Simulation summary

formula; symmetry; observed; method; average plasma frequency [eV]
Rh7Bi4S4; C2/m, No. 12; -; r2SCAN, from the Fermi surface; 2.17
orthorhombic Y-123; -; plasma energy = 3.1 eV (300 K, optical reflectance and EELS); PBEsol, from the Fermi surface; 3.21
NbPdSi; Pnma, No. 62; -; r2SCAN, from the Fermi surface; 2.77
Y3P; Pnma, No. 62; -; r2SCAN, from the Fermi surface; 1.16
BaMo3Te3; P63/m, No. 176; -; r2SCAN+rVV10, from the Fermi surface; 2.38
PbMo6S8; R-3; -; r2SCAN, from the Fermi surface; 1.21
LiTi3O4; Pm-3m, No. 221; -; r2SCAN, from the Fermi surface; 5.35
1T-tantalum(IV) sulfide; -; TaS2 (P63/mmc): plasma energy = 2.98 eV (roughly, in the basal plane, from the integrated optical conductivity, on a single crystal); r2SCAN+rVV10, from the Fermi surface; 4.73
LaCu3PO; P4/nmm; -; r2SCAN+rVV10, from the Fermi surface; 3.53
LiYIn2; Fm-3m, No. 225; -; r2SCAN, from the Fermi surface; 5.04
MnOsAs; P-62m, No. 189; -; r2SCAN, from the Fermi surface; 3.13
MnCoAs2; P-3m1, No. 164; -; r2SCAN, from the Fermi surface; 4.83
NdPd2As2; I4/mmm; -; r2SCAN+rVV10, from the Fermi surface; 4.41
LiNb2O4; Pmma, No. 51; -; r2SCAN, from the Fermi surface; 1.92
NaLaRhH6; Pmmm; -; PBEsol, from the Fermi surface; 3.29
lutetium monogermanide; Cmcm, No. 63; -; r2SCAN, from the Fermi surface; 4.29
CaGa; Cmcm, No. 63; -; r2SCAN, from the Fermi surface; 4.16
LiCu3S; P4/nmm, No. 129; -; PBEsol, from the Fermi surface; 2.84
ScV4C5; R-3m, No. 166; -; PBEsol, from the Fermi surface; 3.82
ScTa2C2N; P4/nmm, No. 129; -; r2SCAN+rVV10, from the Fermi surface; 6.24
NbRh2B2; Cc, No. 9; -; r2SCAN, from the Fermi surface; 2.07
ZrNbTlC; P-6m2; -; r2SCAN, from the Fermi surface; 2.83
FeRhIr4; Pmmm, No. 47; -; r2SCAN, from the Fermi surface; 5.89
Ta2FeH2; I4/mmm; -; r2SCAN, from the Fermi surface; 3.57